Calculated properties

ordered In₀.₈Ga₀.₂P₀.₄As₀.₆ in Cm | SCAN+rVV10 | calculated direct band gap 0.237 eV
Ba2CuInO3S in P4/nmm, +3% shear strain between [110] and [001] | HSE06 (remark: doubtful: the cells may differ in a second way, such as a distortion that only some of them made, so their differences needn't come from the stated change) | calculated direct band gap 1.706 eV
Ba₂TiOS₃ in Immm | HSE06 | calculated direct band gap 1.756 eV
Sr3Fe3Si2NbO14 in P321, spins 120° order | HSE06 | calculated direct band gap 4.276 eV | total energy with respect to the ferromagnetically initialised state -23.34 meV per Fe atom
Cs₂PdF₃I in Amm2 | MS2 | calculated direct band gap 1.799 eV
Sc2Te2Se in Immm | HSE06 (remark: doubtful) | calculated direct band gap 0.990 eV
Rb2K2ZnP2 in R-3m, +2.4% uniaxial strain along [1-100] | RS-DDH | calculated direct band gap 2.018 eV
Cd₅Zn₂S₆Se in R3m | HSE06 | calculated direct band gap 2.171 eV
Li₄CuBr₅ in R3m | HSE06 | calculated direct band gap 3.368 eV
ordered GeZr₀.₅Ti₀.₅O₃ in Pm | HSE06 | calculated direct band gap 3.867 eV
ScAgHfS4 in Imma, on the lattice of ScAgHfSe4 | revPBE0 | calculated direct band gap 2.707 eV
La₃CuHfSe₇ in P6₃ | HSE06 | calculated direct band gap 2.779 eV
Na2SnS2Te in Imm2, on the lattice of Ag2SnS2Te | PBEsol0 | calculated direct band gap 3.256 eV
CsSbN2 in Fd-3m, at 1 GPa | LC-ωPBE | calculated direct band gap 7.265 eV
ordered CsLaS₀.₅Se₁.₅ in P3m1 | B3LYP | calculated direct band gap 3.835 eV
C6H6INO in P21, at 1 GPa | vdW-DF-cx | calculated direct band gap 3.378 eV
CsMg₄Bi₃ in P4/mmm | optB86b-vdW | calculated direct band gap 0.779 eV
C10H16N4O4 in P21/c, at 3 GPa | GW (G0W0 from PBEsol) | calculated direct band gap 5.838 eV
VS₂H in R3m, +2% uniaxial strain parallel to [11̄00] | B1WC | calculated direct band gap 3.075 eV
ordered Ga₀.₁₂₅Al₀.₈₇₅P₀.₂₅As₀.₇₅ in Pm, under biaxial strain of -1% in the (100) plane | HSE06 | calculated direct band gap 2.143 eV | strain energy 2.240 meV per atom | avg. in-plane stress (+ = tension) -1.514 GPa
TlGaF6 in R-3 | PBEsol | calculated direct band gap 2.941 eV
ZnAl₂O₄ in Cmcm | PBEsol | calculated direct band gap 3.668 eV
ordered LiMg₀.₅Cd₀.₅N in R3m | HSEsol | calculated direct band gap 1.453 eV | mh* (harmonic average over directions) 0.556 mₑ
KNaPH in P3m1, +3% uniaxial strain along [11-20], other dimensions held | r2SCAN | calculated direct band gap 1.766 eV
ordered GaI₀.₅Br₀.₅ in C2/m, under biaxial strain of -0.8% in the (001) plane | HSE06+D3 | calculated direct band gap 1.394 eV | strain energy 0.954 meV per atom | avg. in-plane stress (+ = tension) -0.434 GPa
Ag₂HgGeS₄ in I4̄2m | HSE06 | calculated direct band gap 1.309 eV
ordered Si₀.₂Ge₀.₈ in R3̄m | mBJ | calculated direct band gap 0.961 eV; vs experimental value: Si0.2Ge0.8 (hexagonal (lonsdaleite, 2H) random alloy, P63/mmc): band gap 0.57 eV (nanostructure, 4 K, photoluminescence)
CuIn₃Sb₂Te₂ in P4̄m2 | r2SCAN (remark: doubtful: the gap is so narrow that the bands may be crossed or inverted) | calculated direct band gap 0.083 eV
In₂Ga₃Al₂As₇ in R3m, lattice fixed to that of In₂Ga₃Al₂P₇ | HSE06 | calculated direct band gap 1.599 eV
Ba₂Ca₂PBiS in I4mm | r2SCAN | calculated direct band gap 0.737 eV
CuAg₃Mo₂Te₈ in F222 | GW (G0W0 from r2SCAN) | calculated direct band gap 0.866 eV
GeS₃ in P2₁/m | r2SCAN+rVV10 (remark: doubtful) | calculated direct band gap 0.351 eV